In experiments on Li (Im-3m), the shear modulus is 4.24 GPa, the Young's modulus is 11.7 GPa (bcc), the C11 is 13.5 GPa (bcc, 298 K) and the C12 is 11.2 GPa (298 K, EBSD-coupled nanoindentation). r2SCAN+D3(BJ) predicts that bcc lithium metal has a density of states within about 0.2 eV of the Fermi energy of 0.433 states/eV per atom, an avg. Fermi velocity vF of 9.299 10⁵ m/s, an isotropic shear modulus μ (Hill approximation) of 4.31 GPa, a polycrystalline Young's modulus (Hill) of 11.74 GPa, an elastic constant C11 of 14.97 GPa and an elastic constant C12 of 13.51 GPa.
PBEsol predicts that rhombohedral InTe₂Tm in R3̄m has an E_form of -0.88 eV atom⁻¹.
r2SCAN gives cubic FeRu₇ in Fm3̄m (on the lattice of TiRu7) a magnetic moment of 0.26 μB/atom.
PBEsol predicts that monoclinic BaCaSr₂Te₄ in P2/m (remark: without LO-TO splitting) has a highest optical phonon frequency at Γ of 166 1/cm.
MS0 gives rhombohedral F₆HgPt in R3̄ (-0.8% uniaxial strain along [0001]) a computed min. direct gap of 2.037 eV.
PBEsol gives tetragonal N₃Ti₂Zr in I4/mmm (-2.25% uniaxial strain along [110]) a volume of 10.1 Å³/atom.
r2SCAN predicts that orthorhombic BaPb₄Se₅ in Immm (remark: doubtful) has an electron band mass of 0.35 m0.
HSE06 gives Ba2Mg4PdPt in Pm a computed band gap Eg of 0.00 eV.
LDA predicts that Zr8MnNi in C2/m has a density of states within about 0.2 eV of the Fermi energy of 1.244 states/eV per atom.
SevenNet-l3i5 (machine-learned potential) gives monoclinic Ag₄AlGa₃Te₈ in C2 a volume of 31.7 Å³/atom.
SevenNet-l3i5+D3(BJ) (machine-learned potential) gives trigonal F₆Mg₃S₂Si in P3̄m1 an isotropic shear modulus μ (Hill approximation) of 24.84 GPa, a polycrystalline Young's modulus (Hill) of 66.32 GPa, an elastic constant C11 of 122.9 GPa, an elastic constant C12 of 59.29 GPa, an elastic constant C13 of 33.61 GPa and an elastic constant C33 of 110.6 GPa.
WC predicts that orthorhombic Ba₃Ge₄ in Immm (remark: doubtful: it includes the strain energy of another functional's geometry) has an E_form of -0.67 eV atom⁻¹.
rVV10 gives C12H14N4O6Zn in P-1 (at 1 GPa) a lowest optical phonon frequency at Γ (imaginary shown as negative) of 38.76 1/cm.
MS-B86bl gives Ti3Sn in Pm-3m (-2.4% biaxial strain in the (110) plane) (remark: doubtful) an avg. Fermi velocity vF of 1.899 10⁵ m/s.
LDA predicts that Ni2PdSn2 in P3m1 (+1.5% biaxial strain in the (0001) plane, other dimensions held) has a density of states within about 0.2 eV of the Fermi energy of 0.471 states/eV per atom.
r2SCAN predicts that orthorhombic B₃C₅U₄ in Pmm2 has an a-axis lattice constant of 3.233 Å, a b of 3.645 Å, a c lattice constant of 11.80 Å, a density of 12.47 g/cm3, a mean nearest-neighbour distance of 1.813 Å and a distance from carbon to the closest atom in its first coordination shell of 1.480 Å.
PBEsol gives tetragonal Cd₄SSe₂Te in I4̄2m a volume of 28.7 Å³/atom.
r2SCAN predicts that orthorhombic Ca₂EuSn₄ in Immm has a magnetic moment of 1.01 μB/atom.
r2SCAN gives monoclinic BaO₆Sr₅ in C2/m (remark: doubtful) an electron band mass of 0.51 m0.
HSE06 gives tetragonal magnesium boron nitride (Mg₃BN₃) in P4/mmm (-0.75% biaxial strain in the (100) plane) a computed band gap Eg of 1.22 eV.
LAK predicts that tetragonal OSeZn₂ in P4̄m2 (remark: doubtful) has a hole conductivity effective mass (directional harmonic mean) of 0.723 m0.
PBEsol predicts that NiPt2Cu3 in Pmmm has a volume of 12.5 Å³/atom.
B1WC predicts that K4HF3 in Pm-3m has a computed min. direct gap of 6.057 eV.
optB88-vdW gives 2H-germanium carbide (remark: doubtful: it includes the strain energy of another functional's geometry) a total-energy difference E − E_R3m of 4.29 meV per atom.
r2SCAN gives tetragonal Al₄Hf₄Ir₄Mn₂NiPt in I4̄2m a volume of 15.0 Å³/atom.
HSE06 predicts that FeCo3Ru4Ni6 in Pm (remark: doubtful: the cell isn't fully relaxed) has a volume of 12.5 Å³/atom.
PBEsol predicts that orthorhombic IrMn₂O₄ in Imma (Imma order with 46% unlike pairs) (remark: not the ground state) has an E_form of -0.99 eV atom⁻¹.
SevenNet-0 (machine-learned potential) predicts that Ba5SSe4 in Immm has a compression modulus of 39 GPa.
Measurements on BiOBr (layered BiOBr, P4/nmm) find a refractive index of 2.2 (nanostructure, at 1550 nm, in the basal plane, spectral ellipsometry). GW (G0W0 from PBE) predicts that tetragonal bismuth oxide bromide in P4/nmm (-3% biaxial strain in the (001) plane) has an absorption edge at α = 10 μm⁻¹ of 5.007 eV, a reflectance at 589 nm of 17.20 %, an index of refraction n for 589 nm light of 2.417, an extinction coefficient κ (λ = 589 nm) of 0.000, an index of refraction n for 193 nm light of 3.129 and an extinction coefficient κ (λ = 193 nm) of 1.940.
LDA gives tetragonal xenon difluoride (XeF₂) in I4/mmm (-0.75% uniaxial strain along [001]) a volume of 18.4 Å³/atom.
vdW-DF gives L12 NbRu₃ (+1.2% uniaxial strain along [110]) a density of states within about 0.2 eV of the Fermi energy of 1.150 states/eV per atom and an avg. Fermi velocity vF of 4.713 10⁵ m/s.
PBEsol gives trigonal Ni₃Pb₄Pt₂ in P3m1 (on the lattice of Pt2Ni3Sn4) a density of states within about 0.2 eV of the Fermi energy of 0.478 states/eV per atom, an isotropic shear modulus μ (Hill approximation) of 53.54 GPa, a polycrystalline Young's modulus (Hill) of 146.0 GPa, an elastic constant C11 of 239.2 GPa, an elastic constant C12 of 161.5 GPa and an elastic constant C13 of 130.5 GPa.